First-principles data

Task: estimate the r2SCAN result for TaZrV2Si4 (Pmm2, #25).
Answer: mass density 6.700 g/cm^3, avg. NN distance rNN 2.515 Å, cell length a 3.542 Å, cell length b 7.208 Å, unit-cell parameter c 4.721 Å and average Ta-site bond length (12 nearest neighbors) 2.826 Å

Q: What does MACE-MPA-0 (machine-learned potential) give for Sc3Ga2Al3N8 (Cm, #8)?
A: The formation energy per atom is -1.1 eV per atom.

Q: What does LDA give for Sc6CoTe2 (P-62m) (-1.5% uniaxial strain along [0001], other dimensions held)?
A: The density of electronic states g(E) within roughly 0.2 eV on either side of the Fermi level is 1.246 states/eV per atom.

Task: estimate the SevenNet-0 (machine-learned potential) result for Hf3WC4 (R-3m, #166) (ε_biax = +1.2% in the (11-20) plane).
Answer: V/N 12 Å³/atom

Experiment gives SiC (3C, F-43m) a smallest direct gap of 6.0 eV (298 K).
Q: What does PBE give for 21R-silicon carbide?
A: The calculated direct band gap is 2.956 eV.

Task: estimate the PBE result for MnFePt2Ni4 (C2/m) (+1.5% uniaxial strain along [001]).
Answer: density of electronic states g(E) within roughly 0.2 eV on either side of the Fermi level 0.706 states/eV per atom, degree of spin polarisation around EF -42.17 %, highest spin magnetic moment among all atomic sites 3.420 μB, strain energy 2.043 meV atom⁻¹ and tension-positive uniaxial stress 3.651 GPa

Q: What does PBEsol give for bcc nickel (remark: doubtful: the cell is unstable against strain in DFT)?
A: The single-crystal elastic constant C11 is 169.1 GPa, the single-crystal elastic constant C12 is 244.2 GPa and the single-crystal elastic constant C44 is 172.8 GPa.

Experimentally, HoAs (Fm-3m) has a volume of 24.02 Å³/atom (diffraction).
Q: What does PBEsol give for HoAs (Fm-3m) (remark: not the ground state)?
A: The V/N is 23 Å³/atom.

Q: What does PBE give for Ga4As3N (P-43m) (remark: doubtful)?
A: The density of electronic states g(E) within roughly 0.2 eV on either side of the Fermi level is 0.092 states/eV per atom.

Task: estimate the MACE-MPA-0 (machine-learned potential) result for CdI2-type palladium ditelluride (ε_biax = +1.6% in the (0001) plane).
Answer: strain energy 3.942 meV atom⁻¹ and average of the two in-plane principal stresses (tension taken as positive) 1.538 GPa

Task: estimate the LDA (VWN) result for MnCo (P4/mmm, #123) (ε_biax = -1% in the (110) plane) (remark: doubtful: it includes the strain energy of another functional's geometry).
Answer: strain energy -2.188 meV atom⁻¹

Task: estimate the LDA result for PbCdSeTe (R3m, #160) (under uniaxial strain of +1.5% in the [11-20] direction).
Answer: V/N 27 Å³/atom

Experimentally, FeCo (Pm-3m) has a saturation moment per atom of 2.4 μB (nearly complete atomic order).
Task: estimate the r2SCAN result for B2 FeCo.
Answer: magnetic moment 2.4 Bohr magnetons per atom

Task: estimate the HSE06@PBE result for a sheet of Cd3ICl5.
Answer: calculated VBM–CBM gap 4.7 eV

Q: What does LDA give for Al4As3Sb (Amm2, #38)?
A: The V/N is 24 Å³/atom.

Task: estimate the LDA result for Si3As4 (I-43d, #220).
Answer: lowest ω_opt(Γ) (< 0 if imaginary) 46.05 cm-1

Q: What does HSE06 give for an atomically thin sheet of ZrSnO4?
A: The valence band maximum below the vacuum level is 9.1 eV.

Q: What does LDA give for NbMoS4 (P-6m2, #187) (ε_biax = +4.5% in the (0001) plane)?
A: The calculated VBM–CBM gap is 0.0 eV.

Task: estimate the LDA result for BaSrZr2O6 (Fm-3m) (-2.4% biaxial strain in the (001) plane).
Answer: V/N 14 Å³/atom

In experiments on ZrO2 (P42/nmc), the Young's modulus is 200 GPa (tetragonal (Y-TZP), ceramic, yttria-stabilised). In experiments on ZrO2 (monoclinic, P21/c), the shear modulus is 96.3 GPa (polycrystal, 298 K).
Task: estimate the PET-MAD-S 1.6+D3(BJ) (machine-learned potential) result for t-zirconia.
Answer: Hill-averaged shear modulus GH 77.45 GPa, Young's modulus (Voigt–Reuss–Hill average) 203.5 GPa, single-crystal elastic constant C11 377.3 GPa, single-crystal elastic constant C12 207.9 GPa, single-crystal elastic constant C13 55.52 GPa and single-crystal elastic constant C33 302.0 GPa

Q: What does MS2 give for TaNbC (P3m1) (P3m1 order with 33% unlike pairs)?
A: The density of electronic states g(E) within roughly 0.4 eV on either side of the Fermi level is 0.333 states/eV per atom.

Task: estimate the PBEsol result for HfTa4W2C7 (R3m, #160).
Answer: density of electronic states g(E) within roughly 0.4 eV on either side of the Fermi level 0.332 states/eV per atom

Q: What does revTPSS give for PdAuIn8 (C222, #21) (remark: doubtful)?
A: The density of electronic states g(E) within roughly 0.2 eV on either side of the Fermi level is 0.451 states/eV per atom.

Q: What does PBEsol give for InGaCuO4 (R3m, #160) (under uniaxial strain of +1% in the [0001] direction)?
A: The density of electronic states g(E) within roughly 0.2 eV on either side of the Fermi level is 0.352 states/eV per atom, the degree of spin polarisation around EF is -83.08 %, the highest spin magnetic moment among all atomic sites is 0.614 μB, the strain energy is 0.552 meV atom⁻¹ and the tension-positive uniaxial stress is 1.082 GPa.

Q: What does PBEsol give for MgAg2SiS4 (I-4, #82) (ε_biax = +4.5% in the (001) plane)?
A: The V/N is 21 Å³/atom.

Task: estimate the PBE result for CaMn2Te3 (P-3m1, #164) (remark: not the ground state).
Answer: density of electronic states g(E) within roughly 0.2 eV on either side of the Fermi level 0.324 states/eV per atom, degree of spin polarisation around EF 10.24 % and highest spin magnetic moment among all atomic sites 4.165 μB

Task: estimate the PBEsol result for Sc2Ni2SnTe (R3m).
Answer: formation energy per atom -0.9 eV per atom

Q: What does PBE give for Pt2NiGe2 (Amm2, #38) (under an applied pressure of 2.5 GPa)?
A: The V/N is 15 Å³/atom.

Task: estimate the GW (G0W0 from PBE) result for Ge4SSe3 (Pm) (-2.4% biaxial strain in the (001) plane).
Answer: calculated direct band gap 0.859 eV

Task: estimate the LDA+SOC result for In3SbP2 (I-4m2, #119) ((110) biaxial strain, ε∥ = -1.5%, ε⊥ = 0).
Answer: strain energy 5.293 meV atom⁻¹ and average of the two in-plane principal stresses (tension taken as positive) -2.124 GPa

Task: estimate the PET-OMAD-S (machine-learned potential) result for HfZrS4 (P-4m2).
Answer: formation energy per atom -1.4 eV per atom

Task: estimate the PBE+U result for GdV2Fe10 (Immm, #71).
Answer: V/N 13 Å³/atom